DFT results

[PET-MAD-S 1.6 (machine-learned potential)] NZr (space group #194): formation energy = -1.97 eV atom⁻¹ [expt.: NZr (cubic, Fm-3m): formation enthalpy -366 kJ/mol]
[PBE] ordered In0.25Ga0.75Sb (space group #6) (remark: doubtful): isotropic shear modulus μ (Hill approximation) = 24.07 GPa, modulus of elasticity (Hill average) = 60.66 GPa, polycrystalline Poisson's ratio ν (Hill average) = 0.260, empirically estimated Vickers hardness = 3.635 GPa, polycrystalline P-wave velocity = 3.731 km s⁻¹, transverse sound velocity v_t of the polycrystalline aggregate = 2.125 km s⁻¹
[PBEsol] delafossite CoO2Pd (space group #166): average v_F = 4.823 10⁵ m/s
[HSE06] MoSeTe, two-dimensional structure (remark: doubtful): E_vac − E_CBM = 3.22 eV
[r2SCAN] CNb (space group #225), lattice fixed to that of ZrC: density of states N(E) averaged over approximately E_F ± 0.2 eV = 0.427 states/eV per atom, average v_F = 7.299 10⁵ m/s
[PW91] CaCl2 (space group #225), sheared by +3.38% between the [110] and [001] axes: calculated lowest direct bandgap = 4.882 eV [expt.: unstrained CaCl2 (Pnnm): band gap 10.5 eV (single crystal, XPS and quantum yield)]
[PBEsol] Hg6S4SeTe (space group P3m1): min. optical phonon freq. at Γ (imag. as negative) = 13.43 cm⁻¹
[PBEsol] O6RuSr2Ti (space group #123), under biaxial strain of +2.4% in the (001) plane: out-of-plane strain normal to (001) = -1.358 %
[PBEsol] CdO3Ti (space group #161): elastic tensor component C33 = 174.5 GPa, elastic tensor component C44 = 54.06 GPa, polycrystalline Poisson's ratio ν (Hill average) = 0.312, polycrystalline P-wave velocity = 6.157 km s⁻¹, transverse sound velocity v_t of the polycrystalline aggregate = 3.219 km s⁻¹, Debye temperature derived from elastic moduli = 479.2 K [expt.: CdO3Ti (perovskite structure, Pnma): longitudinal speed of sound 7.36 km/s (polycrystal, bulk density 6.11 g/cm3); CdO3Ti (perovskite, Pnma): transverse speed of sound 3.99 km/s (isotropic aggregate)]
[HSE06] HgI2, sheet: calculated lowest direct bandgap = 2.421 eV
[GLLB-SC] NaBiTi2O6 (space group P4mm), at 4 GPa: calculated band gap = 4.09 eV [expt.: Na0.5Bi0.5TiO3 (alloy, R3c) at ambient pressure: optical gap 3.03 eV (ceramic, UV-visible)]
[LDA] Ge2Si (space group #12), pressure: 8 GPa: V/N = 19.3 A^3/atom
[PBEsol] Si4TaTi2Zr (space group #25): cell length a = 3.647 Å, lattice constant b = 7.472 Å, lattice parameter c = 4.544 Å, crystallographic density D_x = 6.440 g/cm3, mean NN distance = 2.588 Å, minimum distance from Ta to its nearest neighbors = 2.656 Å
[LDA] C7GeSi6Sn2 (space group #156), under biaxial strain of +0.8% in the (0001) plane (remark: doubtful): E_strain = 2.008 meV/atom
[revTPSS] Cu2InScO4 (space group P2/m) (remark: doubtful): hole effective mass m_h* harmonically averaged over directions = 3.420 m₀
[PBE] Cd2HgS2Se (space group #8): formation energy = -0.46 eV atom⁻¹
[GFN1-xTB (tight binding)] AlGa4InP6 (space group #8), +1.5% (100) biaxial strain, out-of-plane dimension fixed: E_strain = 5.190 meV/atom, avg. in-plane stress (+ = tension) = 2.360 GPa
[HSE06@PBE] BaO3Pb (space group #74) (remark: doubtful: the step to a band edge, which was taken from another method's bands, may not hold here): calculated lowest direct bandgap = 0.497 eV
[MACE-MPA-0 (machine-learned potential)] ordered ScTa0.5Nb0.5O4 (space group #5): V/N = 11.4 A^3/atom
[PBEsol] Co2Fe3Ni7 (space group #115), under biaxial strain of +1.2% in the (001) plane: calculated band gap = 0.00 eV
[WC] NaBiZr2O6 (space group P4/mmm) (remark: doubtful): hole effective mass m_h* harmonically averaged over directions = 1.639 m₀
[r2SCAN] Hg2La (space group #191), -3% (0001) biaxial strain, out-of-plane dimension fixed (remark: doubtful: differences from other cells or methods may come from unequal k-meshes, smearings or other settings): min. optical phonon freq. at Γ (imag. as negative) = 48.01 cm⁻¹
[PBE] Mn2OsSc3Si3 (space group #38): cell length a = 3.775 Å, lattice constant b = 11.37 Å, lattice parameter c = 6.627 Å
[r2SCAN] CaGeIn2Si (space group #107), lattice fixed to that of EuIn2SiGe: density of states N(E) averaged over approximately E_F ± 0.2 eV = 0.364 states/eV per atom
[GFN1-xTB (tight binding)] zinc-blende InAs (space group F-43m), -1.2% biaxial strain in the (111) plane (remark: without LO-TO splitting): ω_max(Γ) = 233 cm⁻¹ [expt.: unstrained InAs (zincblende, F-43m): highest zone-centre phonon 217.4 cm⁻¹ (300 K, polarized micro-Raman)]
[PBE] Sc2GaN3 (space group C2/m), -2% uniaxial strain along [100] (remark: doubtful): effective mass of electrons = 0.36 m₀
[WC] BaCaTi2O6 (space group Amm2) (remark: doubtful): effective mass of electrons = 0.69 m₀
[PET-OMAD-S (machine-learned potential)] Sc4In3N7 (space group R-3m), R-3m order with 29% unlike pairs: formation energy = -1.11 eV atom⁻¹
[PBEsol] CIn6S (space group #187) (remark: doubtful: it includes the strain energy of another functional's geometry): formation energy = 0.51 eV atom⁻¹
[GFN1-xTB (tight binding)] Ga4As3P (space group P-43m): V/N = 23.6 A^3/atom
[PBE] Ca2SbPO6 (space group Fm-3m), at 12 GPa: calculated lowest direct bandgap = 3.187 eV
[PBEsol] Al3GaIn2N6 (space group #8): V/N = 12.1 A^3/atom